Simulation summary

crystal; space group; case; theory; remark; result; measured
VHfSe4; Pc; -; r2SCAN meta-GGA; -; "density of states N(E) averaged over approximately EF ± 0.4 eV 0.382 states/eV per atom; spin polarization around the Fermi energy 71.19 %; highest spin moment of any atom 1.693 Bohr magnetons"; -
Zr2SrBa3O8; Amm2; +3% strain along the [001] axis, no transverse cell relaxation; DFT (PBEsol); doubtful; hole conductivity effective mass (directional harmonic mean) 1.846 mₑ; -
AgBaAs; P63/mmc; biaxially strained by +3% in the (10-10) plane, cell otherwise fixed; r2SCAN meta-GGA; -; "strain energy Es 16.26 meV per atom; average in-plane stress (σxx + σyy)/2 (tensile > 0) 3.029 GPa"; -
PtMoSi; I4mm; -; DFT-LDA; -; "density of states N(E) averaged over approximately EF ± 0.2 eV 0.879 states/eV per atom; mean Fermi velocity ⟨vF⟩ 3.856 10⁵ m/s"; -
HfTi2V3N6; C2/m; +2% uniaxial strain along [001]; r2SCAN meta-GGA; -; "longest Ti–X distance (X = first-shell neighbor) 2.194 Å; mean transverse strain ε_trans -0.404 %"; -
RbCd4P3; R-3m; -; DFT (PBEsol); without LO-TO splitting; top zone-centre optical mode 270 cm⁻¹; -
W3Hf3C5; Cm; under biaxial strain of +0.5% in the (001) plane; r²SCAN+SOC; -; density of states N(E) averaged over approximately EF ± 0.4 eV 0.351 states/eV per atom; -
RuZrSr2O6; P4/mmm; -; SevenNet-0 (machine-learned potential); -; softest optical mode frequency at q = 0 (negative if unstable) -145.2 cm⁻¹; -
δ-HfN; -; -; r2SCAN meta-GGA; without LO-TO splitting; top zone-centre optical mode 501 cm⁻¹; -
AlB3N4; Imm2; at 1.5 gigapascals; PBEsol+D3(BJ); -; cell volume per atom 8.9 Å³/atom; -
CuLiFBr; R3m; -; PET-MAD-S 1.6 (machine-learned potential); without LO-TO splitting; top zone-centre optical mode 347 cm⁻¹; -
BiTeF; P63mc; -; PET-MAD-S 1.6+D3(BJ) (machine-learned potential); without LO-TO splitting; top zone-centre optical mode 212 cm⁻¹; -
SiC; P-6m2; [1-100] axis strained uniaxially by -2%; r²SCAN+rVV10; -; "length of lattice vector a 3.038 Å; lattice parameter c 6.827 Å; density 2.408 g/cm3; ⟨dNN⟩ 1.759 Å; shortest C–neighbor distance in the first coordination shell 1.758 Å; longest C–X distance (X = first-shell neighbor) 1.770 Å"; unstrained SiC (hexagonal, P63mc): density = 3.2 g/cm³ (300 K)
MoTaSe2Te2; P-6m2; under biaxial strain of +3.6% in the (0001) plane; LDA (VWN); -; calculated band gap 0.00 eV; -
Si5GeN8; Cc; -1.6% uniaxial strain along [100]; DFT (PBEsol); -; cell volume per atom 10.7 Å³/atom; -
ZnBi2TiO6; R3; -; MACE-MPA-0 (machine-learned potential); -; cell volume per atom 13.4 Å³/atom; -
Ti2Cu2Rb2PN3; Fmm2; -; DFT (PBEsol); -; calculated direct band gap 0.954 eV; -
Al2BiLaO6; R32; under biaxial strain of +1% in the (0001) plane; MACE-MPA-0 (machine-learned potential); -; "strain energy Es 2.789 meV per atom; average in-plane stress (σxx + σyy)/2 (tensile > 0) 3.927 GPa"; -
MnOTe; Imm2; -2% biaxial strain in the (001) plane; DFT (PBEsol); -; cell volume per atom 18.4 Å³/atom; -
SnGe4Si7; Cm; -; DFT-LDA; doubtful: the gap is so narrow that the bands may be inverted; electron band mass 0.39 mₑ; -
NiMo2TiGe8; Pm; -; SCAN; -; density of states N(E) averaged over approximately EF ± 0.4 eV 0.344 states/eV per atom; -
GaIn3Sb2As2; Pmm2; -; PET-MAD-S 1.6 (machine-learned potential); -; elastic-constant Debye temperature TD 227.4 K; -
Ga3AlO6; Cm; +2% biaxial strain in the (001) plane; PET-MAD-S 1.6 (machine-learned potential); -; "strain energy Es 9.453 meV per atom; average in-plane stress (σxx + σyy)/2 (tensile > 0) 7.245 GPa"; -
MoWN2; Pmm2; under biaxial strain of -1% in the (010) plane; DFT-LDA; -; "density of states N(E) averaged over approximately EF ± 0.2 eV 0.490 states/eV per atom; mean Fermi velocity ⟨vF⟩ 5.826 10⁵ m/s; strain energy Es 4.819 meV per atom; average in-plane stress (σxx + σyy)/2 (tensile > 0) -7.251 GPa"; -
Sn2AuAgNi4; P4/mmm; under biaxial strain of -0.75% in the (001) plane; DFT (PBE); -; "density of states N(E) averaged over approximately EF ± 0.2 eV 0.556 states/eV per atom; strain energy Es 0.226 meV per atom; average in-plane stress (σxx + σyy)/2 (tensile > 0) -0.311 GPa"; -
Mo2Ta3C5; Immm; under biaxial strain of +2% in the (100) plane; DFT (PBE); -; cell volume per atom 11.2 Å³/atom; -
BiSbSeTe2; -; freestanding sheet; HSE06@PBE; -; calculated band gap 1.08 eV; -
Sn2SSe3; P-3m1; ordered, space group P-3m1, 25% unlike pairs; PBE+D3(BJ); -; cell volume per atom 24.7 Å³/atom; -
Bi2NbO6; Pbca; at 20 gigapascals; r2SCAN meta-GGA; -; cell volume per atom 11.5 Å³/atom; Bi2NbO6 (Pbca) at ambient pressure: volume = 13.63 Å³/atom (295 K, diffraction)
Al4Ba; I4/mmm; [001] axis strained uniaxially by -1.5%; r2SCAN meta-GGA; -; mean transverse strain ε_trans 0.436 %; -
Nb3AsP2; Cm; ordered, space group Cm, 25% unlike pairs; DFT (PBEsol); -; cell volume per atom 16.1 Å³/atom; -
Ga2Mn3Lu3Si; P-6; biaxially strained by -3% in the (0001) plane, cell otherwise fixed; PET-OMat-S (machine-learned potential); -; "strain energy Es 18.36 meV per atom; average in-plane stress (σxx + σyy)/2 (tensile > 0) -5.676 GPa"; -